## double perovskite barium manganese tungstate
harmonic phonons (r2SCAN+U, with PBEsol+U's Born charges) results
softest zone-centre optic mode frequency (r²SCAN+U, negative when imaginary): 88 cm-1
highest Γ-point phonon frequency without LO-TO splitting (r2SCAN+U): 815 cm-1
wavenumber of the softest cell-doubling mode from r²SCAN+U (negative when imaginary): 74 cm-1
lowest phonon frequency ω_min in r2SCAN+U (negative if imaginary, otherwise set to 0): 0 cm-1
phonon ω_max (r2SCAN+U): 815 cm-1
centroid of the r2SCAN+U phonon DOS: 293 cm-1
measured: highest zone-centre phonon = 810 cm⁻¹ (powder, Raman)

## Zr3InN [Cmcm]
r2SCAN results
total magnetic moment per atom: 0.00 μB/atom

## Ti3GaO [#221]
PBEsol results
remark: the magnetic order is undecided
maximum on-site magnetic moment: 0.20 Bohr magnetons
spontaneous magnetization: 0.19 T
modulus of the electron spin polarization P(E_F): 19 %
E(lowest non-FM order) − E(FM): 3 meV per magnetic atom

## Ba2ZnTeO6 [#12], (100) surface
r2SCAN results
surface energy: 0.86 J m⁻²

## Tm5Pt2Te2 [#64]
HSE06 results
remark: 4f moments left out
total magnetic moment per atom: 0.00 μB/atom

## HfAg3 [P4/mmm]
r2SCAN+D4 results
shear elastic modulus: 27 GPa
E: 74 GPa

## Ni3PtSi4 [P21/m]
r2SCAN results
formation energy from the elements: -0.53 eV atom⁻¹

## Ca2BeN2 [#14]
r2SCAN results
total magnetic moment per atom: 0.00 μB/atom

## CsLi2BS3 [Pnma], (011) surface
r2SCAN+rVV10 results
E_vac − E_VBM: 4.79 eV

## Sr4ZrN4 [P-1]
r2SCAN results
total magnetic moment per atom: 0.00 μB/atom

## Y2(CN2)3 [R-3c]
HSE06 results
theoretical direct gap E_g^dir: 5.32 eV
theoretical energy gap including spin-orbit interaction: 5.23 eV

## huntite-type yttrium gallium borate
r2SCAN results
r2SCAN-BTE κ_l ∥ a at 300 K: 4.08 W/m-K
component of the lattice thermal conductivity tensor along b at 300 K (DFT-r2SCAN, BTE): 4.08 W/m-K
lattice thermal conductivity along the c axis at 300 K (BTE, r2SCAN): 5.30 W/m-K
phonon mean-free-path at a normalised accumulated thermal conductivity of 0.5 at 300 K (Peierls–Boltzmann equation, r²SCAN): 9.5 nm
isotopically pure average lattice thermal conductivity at 300 K (r2SCAN, BTE): 4.54 W/m-K
4ph scattering rate Γ_4ph normalised by the total rate for heat-carrying modes at 300 K (BTE with r2SCAN force constants): 15.0 %

## La4Ti5Si4O22 [#12]
r2SCAN results
shear elastic modulus: 77 GPa
E: 199 GPa

## ThMn2Co3 [#191], (11-20) surface
r2SCAN results
surface energy: 1.79 J m⁻²

## ZrGeTe4 [Cmc21], temperature: 600, bands: hse06, carriers: holes, doping: 19
strained cells' levels (r2SCAN, without spin-orbit coupling) results
DP constant for holes: 1.6 eV

## Ca5Ga2Sb6 [#55]
r2SCAN+rVV10 results
atomic volume: 28.7 Å^3/atom